First-principles data

* (SF$_6$)(F$_2$) in R$\bar{3}$, #148, (11$\bar{2}$3) facet: r²SCAN+rVV10 surface energy 0.09 J/m2
* NbPtAl in Imma, (121) surface: r2SCAN surface energy 2.13 J/m2
* ZrAs2 in Pnma: r2SCAN energy of formation -0.96 eV/atom
* Cs$_2$SiTe$_3$ in C2/m, #12: PBEsol density 4.31 g/cm³, energy above competing phases 3 meV/atom
* FeInTeO$_6$ in P321, #150: r²SCAN+rVV10 volume 11.5 Å³/atom
* Na$_2$Ca$_6$Mn$_8$Si$_{15}$H$_3$O$_{42}$(BO$_3$) in P1, #1, gap: HSE06, wavelength: 589, thickness: 500: r²SCAN+U with independent particles and HSE06's gap, at long wavelengths long-wave refractive index by independent particles 1.70, long-wave birefringence by independent particles 0.033
* Y$_5$Ru$_3$ in P4/mmm, #123: r2SCAN density 6.53 g/cm³, energy above competing phases 2 meV/atom, cohesive energy 5.26 eV/atom, states at Fermi level 0.46 per eV per atom
* Hf$_4$Zr$_2$TlPbB$_{10}$ in P3m1, #156: r2SCAN mean surface energy of the equilibrium shape 0.89 J/m², share of the equilibrium shape on its main form of face 76 %, flatness of the equilibrium shape 6.77, elongation of the equilibrium shape 1
* lead-tin yellow type I (Pb$_2$SnO$_4$) in P4$_2$/mbc, #135: r²SCANh volume 17.5 Å³/atom
* Ag$_{15}$CuTa$_{15}$NbO$_{48}$ in P1, #1, (010) facet: r2SCAN surface energy 1.10 J/m2
* GaAlO$_3$ in Pna2$_1$, #33: HSE06 computed least direct gap 5.29 eV, density 5.05 g/cm³, energy above competing phases 22 meV/atom; vs measured: GaAlO3 (alloy, R-3c): band gap = 6.45 eV (film, XPS energy-loss onset)
* Hf$_4$MoGe$_3$ in I4/mcm, #140, (210) facet: r2SCAN surface energy 2.11 J/m2